Calculated properties

| Compound | Symmetry | Case | measured | Method | Calculated E$_g$ [eV] |
|---|---|---|---|---|---|
| MgTiO3 | P4mm | at 5 GPa | MgTiO3 (geikielite, R-3) at ambient pressure: band gap 3.7 eV | r2SCAN | 3.39 |
| GePbCSn | P3m1 | +3% biaxial strain in the (0001) plane, other dimensions held | - | RPBE | 0.00 |
| Ca$_3$PCl$_3$ perovskite | - | under +1.2% shear between [110] and [001] | - | HSE06@PBE | 2.83 |
| Ge$_7$SeTe$_6$ | #146 | (0001) biaxial strain, ε = -2.4% | - | r2SCAN | 0.38 |
| Li2GeTeO6 | R3 | +1% biaxial strain in the (0001) plane | unstrained Li2GeTeO6 (R3): band gap 4.65 eV (powder, diffuse reflectance) | PBE+D3(BJ) | 1.63 |
| Cs$_2$FeGaS$_4$ | #5 | biaxially strained by +3% in the (001) plane, cell otherwise fixed | - | r2SCAN | 1.59 |
| CdZn$_2$S$_2$Se | #156 | (0001) biaxial strain, ε = -1.2% | - | mBJ | 2.07 |
| ordered Hf$_{0.5}$Zr$_{0.5}$O$_2$ | #123 | - | - | HSE03 | 4.67 |
| Hf$_3$Nb$_2$C$_5$ | #166 | (0001) biaxial strain, ε = +2.4% | - | PBE | 0.00 |
| Ca2AlTaO6 | P4/mmm | - | - | PBE | 1.72 |
| PbSe | - | sheet | - | HSE06 | 1.82 |
| Li$_2$RhInO$_4$ | #164 | - | - | HSE06 | 2.03 |
| InGa3N4 | P3m1 | -3% uniaxial strain along [0001] | InGa3N4 (alloy, P63mc): band gap 2.55 eV (film, 105 nm, 295 K, optical transmission) | PBEsol | 0.88 |
| TaNbCo4 | P-6m2 | +2.4% biaxial strain in the (0001) plane, other dimensions held | - | PBE | 0.00 |
| ordered W$_{0.5}$Mo$_{0.5}$O$_3$ | #103 | - | - | PBE0@PBE | 3.12 |
| zinc blende CdTe | - | -3% uniaxial deformation along [111] | unstrained CdTe (zincblende, F-43m): band gap 1.49 eV (298 K, direct) | PBEsol | 0.42 |
| LiNbO$_3$ | #99 | - | LiNbO3 (R3c): optical gap 3.8 eV (single crystal, approximate, absorption edge at 330 nm) | GW (G0W0@LDA) | 3.70 |
| CoNi$_3$Si$_8$ | #166 | +2% uniaxial deformation along [100] | - | PBE | 0.00 |
| CaTi$_2$Ga$_2$ | #129 | in the CaTi$_2$Pb$_2$ lattice | - | SCAN | 0.00 |
| PbVS3 | Pm-3m | - | - | r2SCAN | 0.00 |
| TaMoS$_2$Se$_2$ | #156 | biaxially strained by -4.5% in the (0001) plane, cell otherwise fixed | - | PW91 | 0.00 |
| CaC2-type LuC$_2$ | - | - | band gap 0 eV (a metal, no gap) | AM05+SOC | 0.00 |
| B2PSb | P3m1 | - | - | HSE06@PBE | 0.96 |
| HgZnSeTe | #160 | - | - | HSE06 | 0.28 |
| rutile SnO$_2$ | #136 | (001) biaxial strain, ε = -1% | unstrained SnO2 (P42/mnm): band gap 3.6 eV (300 K, optical) | PBE+D3 | 0.48 |
| α-WO$_3$ | #130 | - | WO3 (phase not stated): band gap 2.8 eV (indirect, approximate) | HSE06@PBE | 2.38 |
| MoTeO$_6$ | #31 | - | - | rev-vdW-DF2 | 0.00 |
| CdZn2S3 | P3m1 | - | - | HSE06@PBE | 2.55 |
| RbAu$_3$Se$_2$ | #164 | - | - | WC | 1.08 |
| rhombohedral Al$_4$C$_3$ | - | (0001) biaxial strain, ε = +3% | unstrained Al4C3 (R-3m): band gap 2.3 eV (single crystal, optical absorption) | PBE0 | 2.80 |
| TiCrO$_2$Cl$_2$ | #25 | - | - | r²SCAN+rVV10 | 0.00 |
| β-Ni3Sb | Fm-3m | - | - | PBEsol | 0.00 |